compound	symmetry	case	functional	magnetic moment per atom [μB per atom]	expt.
GdTiGe	I4/mmm	-2% biaxial strain in the (001) plane	PBEsol	2.78	unstrained GdTiGe (I4/mmm): saturation moment per atom 2.333 μB (polycrystal, 10 K, saturation magnetisation)
MnS	P6_3/mmc, #194	uniaxial [0001] strain of -3.6%, laterally clamped	PBE	0.00	-